First-principles data

Crystal & Symmetry & Case & Functional & Remark & Result & experimental value \\
\hline
O$_{17}$Ti$_9$ & C2/m & - & r2SCAN meta-GGA & the magnetic order is undecided & largest atomic moment 0.41 μB; magnetisation 0.06 T; size of the spin polarisation at Fermi level 43 % & - \\
Ta3Ni4Si4 & Immm & (121) surface, no spin & r2SCAN meta-GGA & - & work function 4.57 eV & - \\
Au$_2$Ca$_5$Tl$_4$ & Pbam & - & r2SCAN meta-GGA & - & shear modulus 20 GPa; Young's modulus 53 GPa & - \\
Hf$_7$O$_{15}$Pb & P2$_1$ & - & HSE06 hybrid DFT & - & computed band gap 3.82 eV & - \\
Na2Si2O5 & P2/c & - & r2SCAN meta-GGA & - & magnetic moment 0.00 μB per atom & - \\
Ir$_2$Mn & Cmcm & - & r2SCAN meta-GGA & - & magnetic moment 0.00 μB per atom & - \\
Ag$_{24}$Al$_6$F$_{48}$GdIn & P$\bar{1}$ & - & r2SCAN meta-GGA & - & bulk modulus 65 GPa & - \\
AsHfRbS & P2$_1$/m & - & r2SCAN meta-GGA & - & formation energy -1.32 eV per atom & - \\
Si$_2$VZr$_2$ (211) surface & P4/mbm & - & r2SCAN meta-GGA & - & work function 3.94 eV & - \\
Ca$_2$HfO$_4$ & P4$_1$22 & - & r2SCAN+U, scaled to measurement & - & energy of Mn²⁺'s emission from r2SCAN+U 1.93 eV & - \\
Ni4O2(OH)3F & P2/m & - & r2SCAN+U & - & density 5.06 g/cm³; energy above competing phases 16 meV/atom & - \\
Zr4N5 & C2/m & - & r2SCAN meta-GGA & - & shear modulus 123 GPa; Young's modulus 311 GPa & - \\
Al$_2$AsCs$_2$NaSe$_3$ & Pnma & - & r2SCAN+rVV10 & - & bulk modulus 21 GPa & - \\
Ag$_{15}$AsHgO$_{16}$S$_3$Te$_4$ & R3 & - & r2SCAN meta-GGA & - & density 6.81 g/cm³; energy above competing phases 25 meV/atom; cohesive energy 3.46 eV/atom & - \\
CoFe$_3$Sc$_2$ & Cmcm & - & r2SCAN meta-GGA & - & volume 14.5 Å³ per atom & - \\
BrGeSbSe$_2$ & R$\bar{3}$m & - & r2SCAN+rVV10 & - & bulk modulus 32 GPa & - \\
AgCu$_{16}$La$_7$O$_{32}$ & P2 & - & r2SCAN+U & - & volume 11.9 Å³ per atom & - \\
As$_2$Ba$_2$Mg$_2$Se & R$\bar{3}$m & - & r2SCAN meta-GGA & - & volume 29.7 Å³ per atom & - \\
As$_3$B$_4$P & I$\bar{4}$2m & - & HSE06 hybrid DFT & - & magnetic moment 0.00 μB per atom & - \\
FeRu$_2$Te$_3$Zr$_3$ & Imm2 & - & HSE06 hybrid DFT & - & computed least direct gap 2.05 eV; computed band gap with spin-orbit coupling 1.88 eV & - \\
orthorhombic sodium tantalate & Pnma & - & r2SCAN meta-GGA & - & formation energy -2.91 eV per atom & formation enthalpy -1378 kJ/mol (orthorhombic perovskite, powder, 298 K, oxide melt solution calorimetry with thermochemical cycle) \\
Cs10LiBiCu4Nb4Te20 & C2 & - & HSE06 hybrid DFT & - & computed band gap with spin-orbit coupling 0.76 eV & - \\
N$_8$RbSr$_3$ & P4/nmm & - & r2SCAN+rVV10 & - & bulk modulus 58 GPa & - \\
Mg12SbTe10I & Pmm2 & - & r2SCAN+rVV10 & - & shear modulus 13 GPa; Young's modulus 34 GPa & - \\
KS$_5$Sc$_3$ & Pnma & - & r2SCAN+rVV10 & - & magnetic moment 0.00 μB per atom & - \\
cesium silver bismuth chloride double perovskite (111) surface & Fm$\bar{3}$m & - & r2SCAN meta-GGA & - & surface energy 0.19 J/m² & - \\
barium ferrate (BaFeO$_4$) & Pnma & - & r2SCAN meta-GGA & - & largest atomic moment 1.27 μB; magnetisation 0.00 T; lead of parallel spins over the best other order -7 meV per magnetic atom & - \\
ordered In$_{0.75}$Ga$_{0.25}$N & Pmc2$_1$ & - & r2SCAN meta-GGA & - & computed band gap 0.47 eV & - \\
Mg$_{22}$SnTe$_{24}$ (001) surface & Amm2 & - & r2SCAN meta-GGA & - & surface energy 0.49 J/m² & - \\
Pd4Au2Hg2Sb & Cmmm & - & r2SCAN meta-GGA & - & bulk modulus 122 GPa & - \\
Nb$_4$O$_{11}$Tl$_2$ & C2/c & - & HSE06 hybrid DFT & - & computed band gap 3.15 eV & - \\
SmTc2Ge2 & I4/mmm & - & r2SCAN meta-GGA & - & formation energy -0.48 eV per atom & - \\